lanthanum yttrium nickel selenide LaYNi2Se6 (space group No. 123) / r2SCAN meta-GGA / DOS near E_F (about ±0.2 eV) 0.553 states/eV per atom
MgB2Ge2 (space group No. 58) / DFT (PBEsol) / mean atomic volume 15.0 Å³ per atom
Pt3PdGeSi3 (space group No. 6), -0.8% biaxial strain parallel to (001) / DFT (PBE) / unit-cell edge length a 5.635 Å / b-axis length 3.609 Å / lattice constant c 6.120 Å / calculated density 11.32 g/cm3 / mean NN distance 2.452 Å / distance from silicon to the closest atom in its first coordination shell 2.425 Å
InAlSb2 (space group P-4m2), -1.5% biaxial strain in the (001) plane / GW (G0W0 from PBE) / theoretical E_gap 0.85 eV
2H-WSe2 (space group No. 194), -2% biaxial strain parallel to (0001) / GFN1-xTB (tight binding) / effective mass of electrons 0.46 m₀
InGaO3 (space group R3c), -3% biaxial strain in the (11-20) plane / PW91 / effective mass of electrons 0.17 m₀
lithium bismuth bromide LiBiBr4, atomically thin sheet, +1% in-plane biaxial strain / GLLB-SC (remark: doubtful) / directional harmonic mean hole mass ⟨1/m_h*⟩⁻¹ 1.089 m₀
ordered Mg0.375Zn0.25Cd0.375Se (space group No. 6), using the Mg3Zn2Cd3S8 cell parameters / rSCAN / effective mass of electrons 0.13 m₀
TiSi4C5 (space group No. 160), -2% biaxial strain parallel to (0001) / DFT (PBEsol) / effective mass of electrons 1.12 m₀
silver indium sulfide AgInS2 (space group No. 156) / DFT (PBEsol) / enthalpy of formation -0.34 eV atom⁻¹
Hf3Si5C8 (space group No. 81) / DFT-LDA / mean atomic volume 12.0 Å³ per atom
bismuth nickel oxide BiNiO3 (space group No. 161), +0.8% biaxial strain parallel to (0001) / revPBE / theoretical E_gap 0.00 eV; vs expt.: unstrained BiNiO3 (triclinic distorted perovskite, P-1): band gap 1.1 eV (powder, soft X-ray emission and absorption)
lithium lead oxide Li2PbO2 (space group No. 15) / SevenNet-0 (machine-learned potential) / enthalpy of formation -1.45 eV atom⁻¹
CaZn2Cu3 (space group Cmmm), +1.5% uniaxial strain along [100] / PW91 / total energy per atom referenced to zero strain 1.124 meV atom⁻¹ / uniaxial stress σ (positive in tension) 1.302 GPa
titanium niobium vanadium oxide Ti2NbVO8 (space group No. 12) / DFT (PBE) / DOS near E_F (about ±0.4 eV) 0.360 states/eV per atom / spin polarization P close to the Fermi level 75.38 % / maximum local spin moment 1.552 μ_B
MoPd2NiGe2 (space group P-4m2), -1.6% biaxial strain in the (100) plane / r2SCAN meta-GGA / lattice constant c 6.660 Å / calculated density 9.625 g/cm3 / out-of-plane strain ε_⊥ for the (100) orientation 2.641 %